Simulation summary

crystal & space group & case & method & remark & result & experiment \\
\hline
BiVO4 & P2/m & - & PBEsol & - & heat of formation -1.7 eV/atom & - \\
CaSn & Cmcm & +2% uniaxial strain along [001], other dimensions held & PET-OMat-S (machine-learned potential) & - & strain energy Es 2.138 meV/atom; σ_uniaxial (tensile > 0) 1.065 GPa & - \\
Cd3ZnS2Se2 & Cm & - & r²SCAN & - & cell length a 15.38 Å; length of lattice vector b 4.161 Å; lattice parameter c 7.213 Å; ρ_calc 5.070 g cm⁻³; average nearest-neighbor distance ⟨dNN⟩ 2.472 Å; conventional unit-cell parameter β 117.6 ° & - \\
PbZn2SeTe2 & Cm & - & r²SCAN & doubtful & ε∞ (isotropic average) 8.853; mean long-wavelength refractive index 2.975 & - \\
Li2TaOsO6 & R3 & -1.2% biaxial strain in the (0001) plane & LDA & - & density of electronic states g(E) within roughly 0.2 eV on either side of the Fermi level 0.524 states/eV per atom; spin polarization near the Fermi level 30.35 %; largest single-site spin moment (m_max) 1.010 μB & - \\
WC & P6_3mc & +2% biaxial strain in the (0001) plane & PBE & - & density of electronic states g(E) within roughly 0.2 eV on either side of the Fermi level 0.442 states/eV per atom; strain energy Es 4.786 meV/atom; average of the two in-plane principal stresses (tension taken as positive) 2.831 GPa & - \\
Au3NiSn4 & P2/m & - & PET-OMat-S (machine-learned potential) & without LO-TO splitting & highest optical phonon frequency at Γ 194 cm⁻¹ & - \\
NiCoAl & F-43m & -1.5% biaxial strain in the (001) plane & PBE & - & average volume per atom 14 Å^3/atom & - \\
Ga3PAs2 & I-4m2 & - & PBE & - & polycrystalline shear modulus in the Voigt-Reuss-Hill approximation 42.72 GPa; aggregate Young's modulus Y (VRH) 105.9 GPa; c11 132.0 GPa; c12 23.62 GPa; c13 47.53 GPa & - \\
GeSb2Te4 & - & sheet, on the lattice of SnSb2Te4 & HSE06@PBE & - & E_vac − E_CBM 4.2 eV & - \\
o-LiMnO2 & - & +0.5% biaxial strain in the (010) plane & LAK & - & largest single-site spin moment (m_max) 3.620 μB & unstrained LiMnO2 (Pmmn): ordered moment = 3.69 μB (for Mn, 11 K, neutron powder diffraction) \\
Al2AsP & R3m & - & PET-OMat-S (machine-learned potential) & - & compression modulus 74 GPa & - \\
Pb2HfSnO6 & Pmm2 & -1% biaxial strain in the (010) plane & HSE06@PBE & - & calculated E_gap 3.9 eV & - \\
Sn2GeSi5 & Cmm2 & - & SCAN & doubtful: it includes the strain energy of another functional's geometry & heat of formation 0.1 eV/atom & - \\
CsPbI3 & Pm-3m & - & r²SCAN+D3(BJ) & - & c44 4.44 GPa; VRH Poisson's ratio 0.296; longitudinal wave velocity of the polycrystalline aggregate 2.444 km s⁻¹; polycrystalline transverse sound velocity 1.316 km s⁻¹; θD^el 119.0 K & - \\
ZrTi3O8 & Cm & +1.5% biaxial strain in the (010) plane & PBEsol & - & average volume per atom 12 Å^3/atom & - \\
Na3LiZn2S4 & Imm2 & at 5 GPa & LDA & - & average volume per atom 17 Å^3/atom & - \\
CuPt-ordered InGaP2 & R3m & +1.5% uniaxial strain along [0001] & PBEsol & - & cell length a 3.985 Å; lattice parameter c 19.97 Å; ρ_calc 4.469 g cm⁻³; average nearest-neighbor distance ⟨dNN⟩ 2.413 Å; shortest Ga nearest-neighbour distance 2.365 Å; d_max from Ga to its first coordination shell 2.421 Å & - \\
RuNi2Si6 & P-3m1 & +2.4% biaxial strain in the (0001) plane, other dimensions held & PET-OMat-S (machine-learned potential) & - & strain energy Es 15.20 meV/atom; average of the two in-plane principal stresses (tension taken as positive) 6.969 GPa & - \\
GeSi2O6 & C222 & -0.5% uniaxial strain along [100] & PBE & - & electron effective mass m* 0.54 mₑ & - \\
SrCeO3 & P3m1 & -1.5% biaxial strain in the (0001) plane & r²SCAN & - & calculated smallest direct gap 2.354 eV & - \\
TiCrN2 & P4/mmm & +1.2% biaxial strain in the (110) plane & optB86b-vdW & - & net magnetization 0.6 μB per atom & - \\
Mn2STe & Cm & - & r²SCAN+rVV10 & doubtful: it includes the strain energy of another functional's geometry & heat of formation -0.7 eV/atom & - \\
L12 TiPt3 & - & - & LDA & - & ⟨vF⟩ 2.612 10⁵ m/s & - \\